DFT results

With vdW-DF3-opt1, we obtain for Pb$_{Ti}$ in dititanium carbide (Ti$_2$C) in I4$_1$/amd (1 in 16) (remark: doubtful: it includes the strain energy of another functional's geometry) a substitution energy of 3.47 eV. Calculations on Pd3Se in Cmcm with PET-OMat-S (machine-learned potential) yield a bulk modulus of 108 GPa. With r2SCAN+D3(BJ)-ATM, we obtain for In$_2$Ga$_2$Al$_3$P$_7$ in R3m a computed widest gap near the Fermi level of 1.391 eV and a computed gap between filled and empty levels of 1.391 eV. With DFT-PBEsol, we obtain for neutral v$_{Ba}$ in BaMgLa$_2$O$_5$ in Immm (45-atom cell) a net spin moment of the cell of 2 μB and a largest spin moment on one atom of 0.108 μB. Calculations on Se substituting for O in AgAlO2 in P63/mmc (1 in 16) with hybrid DFT (HSE06) (remark: doubtful: it includes the strain energy of another functional's geometry) yield a substitution energy of 4.99 eV. With hybrid DFT (HSE06), we obtain for neutral v$_{S}$ in In$_2$STe$_2$ in Cm (35-atom cell, from the pure elements) a formation energy of 1.27 eV. With DFT (r2SCAN), we obtain for neutral v$_{Y}$ in D03 Mg$_3$Y (32-atom cell) a mean outward shift of the defect site's first shell of neighbours of -0.259 Å and a largest shift of a host atom of 0.259 Å. Calculations on a neutral Th-on-Pd antisite in Th2Pd2In in P4/mbm (30-atom cell) with DFT (r2SCAN) yield a mean outward shift of the defect site's first shell of neighbours of 0.123 Å and a largest shift of a host atom of 0.168 Å. With MACE-MPA-0 (machine-learned potential), we obtain for Ni$_3$Pd$_3$InSn in Pm a formation energy of -0.26 eV per atom. Calculations on Sb$_{Te}$ in zirconium ditelluride (ZrTe$_2$) in C2/m (1 in 24) with rVV10 yield a density of states within about 0.4 eV of the Fermi level of 0.346 states/eV per atom. Calculations on the (0 1 0) face of Sc$_2$CoSi$_2$ in C2/m (7.8 Å film) with DFT-PBEsol yield a density of states within about 0.2 eV of the Fermi level of 0.958 states/eV per atom. Calculations on NaBa$_3$N in P6$_3$/mmc with DFT (r2SCAN) yield a lattice constant a of 8.516 Å and a lattice constant c of 6.930 Å. In experiments on NaBa3N (P63/mmc), a = 8.441 Å. Calculations on the (0 1 0) face of In$_2$Al$_2$PSb$_3$ in Cm (4.4 Å film) with hybrid DFT (HSE06) yield a mean distance to the nearest neighbour of 2.520 Å, a distance between the film's outermost nuclei of 3.160 Å and a shortest distance between two atoms of 2.323 Å. Calculations on the (1 0 0) face of ScRu$_4$Sn$_3$ in I4/mmm (4.5 Å film) with DFT (r2SCAN) yield a surface energy of 1.74 J/m². With DFT (r2SCAN), we obtain for C$_{P}$ in ZnSnPSb in I2$_1$2$_1$2$_1$ (1 in 8) a substitution energy of 2.99 eV. Calculations on Ti$_2$ZrRh$_3$ in P4/mmm with HSE12 yield a computed band gap of 0.00 eV.